At the BEEF-vdW level, ScRuIn (I4mm) (remark: doubtful: the gap is so narrow that the bands may be crossed or inverted) shows a computed band gap of 0.13 eV. According to HISS, TaW2 (Fd-3m) (with the lattice vectors of TaV2) has a density of states within about 0.2 eV of the Fermi level of 0.503 states/eV per atom. According to BLYP, CrMo2Pd6Zn3 (Cmmm) (remark: not the ground state; doubtful: it includes the strain energy of another functional's geometry) has an energy of formation of -0.18 eV per atom. At the DFT (LDA) level, HgWO4 (I41/a) shows a hole mass (harmonic mean over directions) of 2.278 m_e. At the DFT (r2SCAN) level, Cd2SSe (I-42d) shows a lattice constant a of 6.006 Å, a lattice constant c of 12.00 Å, a density of 5.154 g/cm³ and a mean distance to the nearest neighbour of 2.575 Å. At the OFR2 level, TiRhPt (P63/mmc) shows a volume of 14.6 Å³ per atom. At the hybrid DFT (HSE06) level, Ca2PbSnO6 (P21/c) shows a hole mass (harmonic mean over directions) of 1.124 m_e and a highest zone-centre vibration of the computed cell of 685.3 cm⁻¹. According to rMS-RPBEl, NbAuAl2 (P4/mmm) (-1% equibiaxial strain in (100)) has a computed band gap of 0.00 eV. According to DFT-PBEsol, Ba2ZnGe (R3m) has a computed band gap of 0.00 eV. At the HSE12s level, Sr3CuAg2As3 (R32) shows a computed band gap of 0.00 eV. According to DFT (r2SCAN), IrRuO4 (P-421m) (2 + 2 superlattice) has a density of states within about 0.4 eV of the Fermi level of 0.450 states/eV per atom. Experimentally, unstrained Si (Fd-3m) has a highest zone-centre phonon of 520 cm⁻¹ (Raman scattering). According to DFT-PBEsol, open-framework Si (Si24) (Cmcm) (+2.25% shear strain between [010] and [001]) (remark: without LO-TO splitting) has a top optical phonon of 528 cm⁻¹. According to DFT (r2SCAN), AuAlTe2 (I-42d) has a density of 6.627 g/cm³, a mean distance to the nearest neighbour of 2.668 Å, a lattice constant a of 6.264 Å, a lattice constant c of 12.24 Å and a mean distance from the Al site to its 4 nearest neighbours of 2.643 Å. At the DFT (LDA) level, Cs2TeO4 (I4/mmm) (remark: doubtful: it includes the strain energy of another functional's geometry) shows an energy of formation of -1.67 eV per atom. In experiments on Ba2LaRuO6 (P-1) at ambient pressure, the volume is 15.59 Å³/atom (diffraction). At the r2SCAN+D3(BJ)-ATM level, Ba2LaRuO6 (P-1) (under an applied pressure of 8 GPa) (remark: not the ground state) shows a volume of 14.8 Å³ per atom. At the DFT-PBEsol level, PbSn2ZnTe4 (C2/m) shows a density of states within about 0.2 eV of the Fermi level of 0.190 states/eV per atom.